Crystal, Space group, Method, V/N [A^3/atom], measured
trigonal F4InNa, No. 143, DFT (r2SCAN), 11.1, -
Na13Zn4As3, P-6m2, DFT-PBE, 28.2, -
orthorhombic AlNi2Sc2Si, No. 26, DFT (r2SCAN), 15.3, -
hexagonal B5BeZr3, No. 189, DFT-PBE, 10.7, -
rhombohedral BaK2O8W2, No. 166, DFT (r2SCAN), 17.3, -
hexagonal CdCl2, No. 186, r2SCAN+rVV10, 24.7, CdCl2 (R-3m): volume 24.94 Å³/atom (diffraction)
tetragonal Cu2FeSe4Si, No. 121, DFT (r2SCAN), 21.1, -
monoclinic Br4Cs2O2U, No. 14, DFT (r2SCAN), 34.7, "volume 33.03 Å³/atom (100 K, diffraction)"
orthorhombic La2S4SeZr, No. 55, r2SCAN+rVV10, 23.4, -
NOCl2, P21, r2SCAN+D3, 21.9, -
hexagonal CdCsP, No. 187, DFT (r2SCAN), 32.7, -
monoclinic Gd2N3Zr2, No. 12, DFT (r2SCAN), 15.9, -
K2ZnSe2, Ibam, r2SCAN+rVV10, 28.7, -
hexagonal Ca2Ga6Sr, No. 191, DFT (r2SCAN), 23.8, -
orthorhombic F7KVZr, No. 52, r2SCAN+U, 14.0, volume 14.17 Å³/atom (diffraction)
hexagonal AgCs3O, No. 194, DFT (r2SCAN), 40.6, -